Computed values

Formula & Space group & Case & Theory & Remark & Magnetic moment [μB per atom] & experiment \\
\hline
ScTi2V & Pmm2 & on the lattice of ScHf2V & DFT-r2SCAN & doubtful & 0.36 & - \\
BiRuFe$_{2}$O$_{6}$ & R3, rhombohedral & - & DFT-PBE & - & 0.10 & - \\
HfMnZn & Ama2, orthorhombic & - & DFT-r2SCAN & - & 0.88 & - \\
ordered VS$_{1.5}$Te$_{0.5}$ & P3m1, trigonal & - & rev-vdW-DF2 & - & 0.25 & - \\
MnNiSe$_{2}$ & P$\bar{3}$m1, trigonal & on the lattice of FeNiSe2 & DFT-r2SCAN & doubtful & 0.74 & - \\
CaFe$_{2}$HfO$_{6}$ & R32, rhombohedral & at 6 GPa & DFT-PBE & - & 0.50 & - \\
Fe$_{2}$MnNi & P2/m, monoclinic & - & DFT-PBEsol & doubtful & 0.60 & - \\
Fe2PI & P-6m2 & - & DFT-PBE & - & 0.91 & - \\
Sr3Fe2O5F2 & I4/mmm & - & PBE+U & - & 0.00 & - \\
Mn$_{3}$Ni$_{3}$Sn$_{2}$ & P4mm, tetragonal & - & LDA (VWN) & - & 1.03 & Ni1.5Mn1.5Sn (alloy, Fm-3m): saturation moment per atom = 1 μB (3 K, SQUID M(H) extrapolated from 7 T to zero field) \\
Gd$_{2}$Ni$_{14}$Sn$_{3}$ & R3m, rhombohedral & - & PBE+U & - & 0.73 & - \\
NbCo$_{2}$ & P$\bar{3}$m1, trigonal & - & DFT-PBEsol & - & 0.89 & - \\
Co$_{2}$ZrWO$_{8}$ & Amm2, orthorhombic & - & DFT-HSE06 & not the ground state & 0.67 & - \\
Gd$_{2}$Au$_{2}$Cd & P4/mbm, tetragonal & - & PBE+U & - & 3.05 & - \\
vanadium ditelluride (VTe$_{2}$) & - & ultrathin sheet, on the lattice of TaTe2 & DFT-PBE & - & 0.38 & - \\
RuCo & R$\bar{3}$m, rhombohedral & on the lattice of RuIr & optB88-vdW & - & 0.78 & - \\
C4 Mn1 Y2 & #72 & - & DFT-PBE & - & 0.13 & - \\
spinel cadmium chromite & Fd$\bar{3}$m, cubic & spins ferromagnetic & TASK & - & 0.86 & - \\
Cs2AuCoF6 & Fm-3m & on the lattice of Cs2AgCoF6 & DFT-PBEsol & - & 0.28 & - \\
B20 manganese monosilicide & P2$_{1}$3, cubic & -0.8% uniaxial strain along [111] & DFT (LDA) & - & 0.28 & unstrained MnSi (cubic B20, P213): saturation moment per atom = 0.2 μB (single crystal, SQUID magnetometry) \\
ordered FeCo$_{2}$In$_{0.5}$Al$_{0.5}$ & R$\bar{3}$m, rhombohedral & - & r2SCAN+rVV10 & - & 1.30 & - \\
CrZrHfN3 & I4mm & on the lattice of CrTiHfN3 & DFT-PBEsol & - & 0.34 & - \\
NiPt & I4$_{1}$/amd, tetragonal & - & DFT (LDA) & - & 0.49 & NiPt (disordered, Fm-3m): saturation moment per atom = 0.25 μB (disordered, vibrating sample magnetometer) \\
CoFe & P4/nmm, tetragonal & - & WC & - & 1.95 & CoFe (CuZn type, Pm-3m): saturation moment per atom = 2.35 μB (0 K, ordered state) \\
Fe2RhCo & P4/mmm & +3.38% shear strain between [100] and [001] & DFT-PBEsol & - & 2.14 & - \\
TaVSe$_{5}$ & I4mm, tetragonal & - & DFT-r2SCAN & - & 0.12 & - \\
Ba$_{2}$FeWO$_{6}$ double perovskite & Fm$\bar{3}$m, cubic & - & DFT-PBE & - & 0.40 & - \\
MnCu3 & Cmmm & +0.75% uniaxial strain along [010] & DFT-PBE & not the ground state & 0.91 & - \\
SrVSb$_{2}$ & I4/mmm, tetragonal & - & DFT-PBE & not the ground state & 0.17 & - \\
MnSnS$_{3}$ & R3, rhombohedral & - & DFT-r2SCAN & - & 0.71 & - \\
Mo$_{3}$Fe$_{3}$Al$_{2}$C$_{2}$ & P$\bar{4}$m2, tetragonal & - & LAK & - & 0.78 & - \\
Mn$_{4}$SiO$_{7}$ & P6$_{3}$, hexagonal & - & PBE+U & - & 0.00 & - \\